Crystal  Space group  Case  Method  Remark  Result  experimental value
WSi  P2_13, cubic  -  r2SCAN  -  bulk modulus 249 GPa  -
tetragonal PbTeO3  -  -  DD-r2SCANH with spin-orbit coupling  -  calculated band gap 4.2 eV  -
V5Pt  C2/m, monoclinic  -  r2SCAN  -  mean atomic volume 13 Å³/atom  -
NbIr  Pmma, orthorhombic  -  r2SCAN  -  mean atomic volume 16 Å³/atom  NbIr (P4/mmm): volume = 15.66 Å³/atom (diffraction)
ordered CdTe0.5Se0.5  P-4m2, tetragonal  (1 1 2) slab  r2SCAN  on (112), C next to Cd, H to Cd and Se  kinetic barrier to dissociation of surface-bound CH4 with the r2SCAN meta-GGA 2.20 eV; DFT-r2SCAN reaction barrier for CH4 dissociation starting from the free molecule and clean surface 2.096 eV; r2SCAN TS energy for CH4 dissociation relative to the gas-phase molecule and clean surface 2.10 eV  -
Mg2CdZnS4  I-42m  -  HSE06  -  energy cost of the most favourable interchange of two atoms of different species 0.02 eV  -
MgInGaTe4  I-4  -  r2SCAN+rVV10  -  bulk modulus 30 GPa  -
La2Co2Te  P6_3/mmc, hexagonal  -  r2SCAN  -  formation energy -0.7 eV/atom  -
Y2Zr3Ge4  P21/c  (001) surface  r2SCAN+rVV10  -  E_vac − EF 3.5 eV  -
Cd2ZnSe3  Imm2, orthorhombic  Pd at an interstitial site  the study of a defect in DD-RSH-CAM (with r2SCAN+rVV10's lattice and size correction)  -  EC − ED (DD-RSH-CAM) 1.11 eV; deepest defect level from the nearest band edge (DD-RSH-CAM) 1.11 eV  -
Pd5Ge  C2/m, monoclinic  -  RPBE  -  H adsorption energy (RPBE) -0.40 eV  -
AgCd2AlS4  Pmn2_1, orthorhombic  (1 1 0) slab, against: CdS  DD-RSH-CAM, as a correction to r2SCAN  -  IP (DD-RSH-CAM) 7.21 eV; DD-RSH-CAM electron affinity 3.91 eV  -